DFT results

crystal; symmetry; measured; functional; result
Sc4AuCBi; No. 63; -; r²SCAN; "CIE L* 73; color coordinate a* -5; yellowness (b*) 3; CIELAB chroma C* 6"
Nb14MoIr; No. 123; -; r²SCAN; ΔHf -0.14 eV per atom
Cu2BeSiS4; No. 121; -; HSE06; calculated band gap 2.71 eV
C12H10N2O3; No. 2; -; r2SCAN+rVV10; "nearest-neighbour C–H distance 1.08 angstrom; nearest-neighbour O–N distance 1.23 angstrom; nearest-neighbour C–O distance 1.32 angstrom; nearest-neighbour C–N distance 1.33 angstrom; minimum C–C interatomic distance 1.38 angstrom"
Mg2Pd3Ag3; No. 47; -; r²SCAN; "average QTAIM atomic volume of Mg 5.7 Å3; average QTAIM atomic volume of Pd 20.3 Å3; average QTAIM atomic volume of Ag 18.8 Å3"
Ba2EuUO6; No. 14; -; r²SCAN; "free-carrier plasma frequency 0.19 eV; Fermi velocity vF (rms) 0.12 ×10⁵ m/s; ρ0 × λ 203 ×10⁻¹⁶ Ω m²; plasma frequency along the direction where it is lowest 0.11 eV; Drude plasma energy (maximum over directions) 0.22 eV; electrical resistivity times electron mean free path (ρ·λ) for transport along the best axis 157 ×10⁻¹⁶ Ω m²"
MnPd2Pt9; No. 123; -; r²SCAN; net magnetization 0.43 Bohr magnetons per atom
MgCoO2; No. 11; -; r2SCAN+U; "band gap pressure coefficient -11.6 meV/GPa; calculated derivative of the band gap with respect to ln V 2.08 eV; calculated V(∂Eg^dir/∂V) 1.84 eV; volume scaling exponent of the magnetic moment 0.04; bulk modulus B 179 GPa"
InSb2Se; No. 11; -; r2SCAN+rVV10; resistivity × MFP, worst axis 246 ×10⁻¹⁶ Ω m²
ZrGa6Al; No. 65; -; r²SCAN; "principal EFG component Vzz at the Zr site 2.64 ×10²¹ V/m²; EFG asymmetry parameter η at the Zr site 0.07; Zr quadrupolar coupling magnitude 11.2 MHz; highest-frequency Zr NQR line 3.37 MHz; principal EFG component Vzz at the Al site -2.40 ×10²¹ V/m²; EFG asymmetry parameter η at the Al site 0.19"
YSn2Te4; Cmcm; -; r2SCAN+rVV10; "free-carrier plasma frequency 2.64 eV; Fermi velocity vF (rms) 4.45 ×10⁵ m/s; ρ0 × λ 33.3 ×10⁻¹⁶ Ω m²; plasma frequency along the direction where it is lowest 2.17 eV; Drude plasma energy (maximum over directions) 3.36 eV; electrical resistivity times electron mean free path (ρ·λ) for transport along the best axis 21.9 ×10⁻¹⁶ Ω m²"
MgZrPd; P-62m; -; r²SCAN; "principal EFG component Vzz at the Mg site 0.10 ×10²¹ V/m²; EFG asymmetry parameter η at the Mg site 0.46; Mg quadrupolar coupling magnitude 0.469 MHz; highest-frequency Mg NQR line 0.135 MHz; principal EFG component Vzz at the Zr site -3.51 ×10²¹ V/m²; EFG asymmetry parameter η at the Zr site 0.96"
La2Cu3AlGe4; P-4m2; -; r²SCAN; "Al 3p orbital occupancy per atom 2.0; DOS-weighted average of E − EF over occupied Al 3p states -4.74 eV; Ge 4s orbital occupancy per atom 1.4; DOS-weighted average of E − EF over occupied Ge 4s states -8.96 eV; Ge 4p orbital occupancy per atom 3.0; DOS-weighted average of E − EF over occupied Ge 4p states -3.34 eV"
Nb4MoRh; P2/m; -; r²SCAN; "ħω_p (intraband, unscreened) 4.04 eV; minimum unscreened plasma energy over polarizations 3.71 eV; lowest plasmon excitation energy 11.39 eV; plasmonic FOM (−Re ε/Im ε) at 633 nm 0.40; absorptance averaged over the solar spectrum in the opaque limit 32 %; visible light transmission (VLT) through a 10 nm film 15 %"
Mg3Ga8; No. 71; -; r²SCAN; "orbital-resolved DOS at EF for Ga 4s (eV⁻¹ per Ga atom) 0.068; orbital-resolved DOS at EF for Ga 4p (eV⁻¹ per Ga atom) 0.26"
C10H10BrNS; P-1; -; r2SCAN+rVV10; "ratio of bulk to shear moduli (K/G) 2.67; longitudinal sound velocity 3.27 km s⁻¹; vt 1.63 km s⁻¹; average speed of sound 1.83 km s⁻¹; Debye temperature 248 K; κ_min 0.75 W/mK"
LiCo(SO4)(OH); No. 14; -; r2SCAN+U; "hole effective mass along c 4.2 m_e; hole eff. mass (b direction) 6.2 m_e"
Ru2O5; No. 15; -; HSE06; calculated band gap 1.10 eV
Y6SnS4; No. 63; -; r²SCAN; "orbital-resolved DOS at EF for Y 4d (eV⁻¹ per Y atom) 0.62; orbital-resolved DOS at EF for Sn 5s (eV⁻¹ per Sn atom) 0.007; orbital-resolved DOS at EF for Sn 5p (eV⁻¹ per Sn atom) 0.16; orbital-resolved DOS at EF for S 3p (eV⁻¹ per S atom) 0.055"
Mg2BiSe; No. 166; -; r²SCAN; "Re εr at 633 nm wavelength 0.59; imaginary part of the dielectric function at 633 nm 8.0"
CaMgBi2; P4/nmm; -; r2SCAN+rVV10; "average Ca Bader charge 1.40 e; average Mg Bader charge 1.49 e; average Bi Bader charge -1.45 e"
HfZrPd2Cu2Ga2; No. 115; -; r²SCAN; "Hf 5d orbital occupancy per atom 3.1; DOS-weighted average of E − EF over occupied Hf 5d states -2.84 eV; Zr 4d orbital occupancy per atom 3.1; DOS-weighted average of E − EF over occupied Zr 4d states -2.57 eV; Pd 4d orbital occupancy per atom 9.2; DOS-weighted average of E − EF over occupied Pd 4d states -3.85 eV"
InF3; No. 221; InF3 (R-3c): band gap = 8.2 eV; HSE06; "calculated minimum direct band gap 6.90 eV; bandgap calculated with spin–orbit coupling (SOC) 6.12 eV"
alpha-TiPt; -; TiPt (Pm-3m): volume = 16.26 Å³/atom (diffraction); r²SCAN; atomic volume 15.5 Å³/atom
Sr3MgZn; No. 63; -; r²SCAN; "λ at the reflectance dip 520 nm; dip reflectivity R_dip 48 %"
Rb2Li2PdO4; No. 12; -; HSE06; calculated band gap 2.41 eV
PbPdH2F8; No. 12; -; r2SCAN+rVV10; "average QTAIM atomic volume of Pb 22.6 Å3; average QTAIM atomic volume of Pd 10.4 Å3; average QTAIM atomic volume of H 0.8 Å3; average QTAIM atomic volume of F 14.2 Å3"
C7H16B9N; No. 9; -; r2SCAN+rVV10; "average C Bader charge -0.18 e; average H Bader charge -0.32 e; average B Bader charge 0.86 e; average N Bader charge -1.34 e"
NiCu3Ga2; No. 12; -; r²SCAN; "orbital-resolved DOS at EF for Ni 3d (eV⁻¹ per Ni atom) 0.44; orbital-resolved DOS at EF for Cu 3d (eV⁻¹ per Cu atom) 0.10; orbital-resolved DOS at EF for Ga 4s (eV⁻¹ per Ga atom) 0.087; orbital-resolved DOS at EF for Ga 4p (eV⁻¹ per Ga atom) 0.31"
LaNi2Zn5; Immm; -; r²SCAN; "Re εr at 633 nm wavelength -11; imaginary part of the dielectric function at 633 nm 14"
Ba2B12H12; No. 202; -; r²SCAN; "magnetization 0.072 T; Fermi-level spin polarization 68 %"
La3Au4Zn2; No. 38; -; r²SCAN; "stiffness coefficient c11 101 GPa; stiffness coefficient c12 73.4 GPa; stiffness coefficient c13 68.5 GPa; stiffness coefficient c22 109 GPa; stiffness coefficient c23 63.0 GPa; stiffness coefficient c33 94.7 GPa"